Simulation summary

monoclinic Rb2TlGaSe6 in Cm, at the lattice parameters of K2TlGaSe6 by r2SCAN meta-GGA -> lowest optical phonon at the zone centre (negative if imaginary) 12.95 cm⁻¹
α-cristobalite germania in P4_12_12 by DFT (PBEsol) -> lowest optical phonon at the zone centre (negative if imaginary) 69.56 cm⁻¹, mean electronic relative permittivity 2.986, long-wavelength refractive index (mean over directions) 1.728, birefringence (extraordinary less ordinary index) -0.007; vs observed: GeO2 (P42/mnm): electronic permittivity = 4.4 (along c); GeO2 (amorphous): refractive index = 1.607 (at 589 nm); GeO2 (hexagonal, P3121): size of the birefringence = 0.04